- PtAg₃Cu₄ in #25: r2SCAN meta-GGA longest Pt bond length in the first coordination shell 2.841 Å
- Nb3Os in P4/mmm: r2SCAN+rVV10 density of states N(E) averaged over approximately EF ± 0.2 eV 0.456 states/eV per atom, Fermi velocity averaged over the Fermi surface 6.322 10⁵ m/s
- ZrZnPbAl in Pmmm, -1.6% biaxial strain in the (001) plane: GAM computed bandgap 0.00 eV
- Co₃CuIn₂ in #156: HISS magnetic moment 1.00 μ_B/atom
- CrPd₄Au₃ in #139, spins antiparallel between neighbouring (101) planes: DFT (PBEsol) density of states N(E) averaged over approximately EF ± 0.4 eV 0.874 states/eV per atom, maximum atom-resolved spin moment 3.043 μB, E − E(FM start) 13.72 meV per Cr atom
- TeAsI in #12: vdW-DF3-opt1 formation energy -0.28 eV/atom
- FeAu₃F₇ in #65: DFT (PBEsol) density of states N(E) averaged over approximately EF ± 0.4 eV 0.438 states/eV per atom, spin polarisation near the Fermi level -22.81 %, maximum atom-resolved spin moment 4.093 μB
- Pb₃SSeTe in #44: HSE06 hybrid DFT (remark: doubtful: it includes the strain energy of another functional's geometry) formation energy -0.51 eV/atom
- Ru₂RhNi₂Pt₅ in #166: SevenNet-l3i5 (machine-learned potential) frequency of the lowest Γ-point optical mode (negative values denote imaginary frequencies) 43.94 cm⁻¹
- Al2Pt in Cmc21: DFT (PBEsol) density of states N(E) averaged over approximately EF ± 0.2 eV 0.274 states/eV per atom
- AsTe in #225, uniaxial [001] strain of -0.5%: DFT-LDA volume per atom 25.3 Å^3/atom
- In₃N₂Sb in #157, uniaxial [0001] strain of -1%: r2SCAN meta-GGA volume per atom 20.9 Å^3/atom
- PuRu₃B₂ in #191: MACE-MPA-0 (machine-learned potential) formation energy -0.39 eV/atom
- Sn3SiO8 in I-42m: vdW-DF me* 0.09 m_e
- MgFeCl6 in R-3, spins alternating (10-10) planes: DFT (PBEsol) volume per atom 20.1 Å^3/atom
- Mo₂P in #140: PET-OMAD-S (machine-learned potential) (remark: without LO-TO splitting) ω_max(Γ) 406 cm⁻¹
- HgTlN₃O₆ in #146: r2SCAN meta-GGA me* 0.54 m_e
- Pd₂CuSn₄ in #166, +3% equibiaxial strain in (112̄0), other strain components zero: DFT (PBEsol) density of states N(E) averaged over approximately EF ± 0.2 eV 0.401 states/eV per atom, strain-induced change in total energy 22.39 meV/atom, avg. in-plane stress (+ = tension) 5.371 GPa
- TiMoNi2Al4 in Pmm2: PET-OMat-S (machine-learned potential) incompressibility 142 GPa
- Zr₃Ni in #223: EAM (force field) incompressibility 104 GPa
- Sn₃Pb₄Si₃ in #44: r2SCAN meta-GGA volume per atom 32.6 Å^3/atom
- Y4SnSbS2 in P2/m, -1.6% biaxial strain in the (010) plane: optPBE-vdW density of states N(E) averaged over approximately EF ± 0.2 eV 0.317 states/eV per atom
- Mo₂Si in #189: DFT-LDA density of states N(E) averaged over approximately EF ± 0.2 eV 0.653 states/eV per atom
- YAlN₂ in #12, constrained to the YScN₂ lattice: HSE06 hybrid DFT computed direct band gap 2.703 eV
- VCo6Ge in P4/mmm, -1.5% biaxial strain in the (001) plane, other dimensions held: r2SCAN meta-GGA (remark: doubtful) density of states N(E) averaged over approximately EF ± 0.2 eV 0.866 states/eV per atom, spin polarisation near the Fermi level -44.92 %, maximum atom-resolved spin moment 1.765 μB
- ScInO3 in P63/mmc: WC (remark: doubtful) orientationally averaged effective hole mass (harmonic average) 0.689 m_e
- C4O2S4 in P21/c, at 0.5 GPa: HSE06+D3 unit cell dimension a 3.928 Å, b 10.77 Å, unit-cell parameter c 8.238 Å, density 2.039 g/cm3, average nearest-neighbor distance ⟨dNN⟩ 1.442 Å, smallest first-neighbour distance of oxygen 1.210 Å; vs experimental value: C4O2S4 (P21/c): a = 3.932, b = 10.886, c = 8.3 Å (on the paper's own axes)
- CaY₂Au₂AgIn₃ in #46: r2SCAN meta-GGA formation energy -0.74 eV/atom
- Pb₂Se₃ in #166, constrained to the Sn₂Se₃ lattice: DFT-LDA density of states N(E) averaged over approximately EF ± 0.2 eV 0.502 states/eV per atom
- ZrSi₂ in #181: MS0 formation energy -0.35 eV/atom; vs experimental value: ZrSi2 (C49, Cmcm): formation enthalpy -159 kJ/mol (298 K)
- CuAl₂O₄ spinel, uniaxial [001] strain of +1%: HSE06 hybrid DFT magnetic moment 0.14 μ_B/atom
- C4S6 in P21/c, at 3 GPa: r2SCAN+D4 (remark: doubtful) me* 0.99 m_e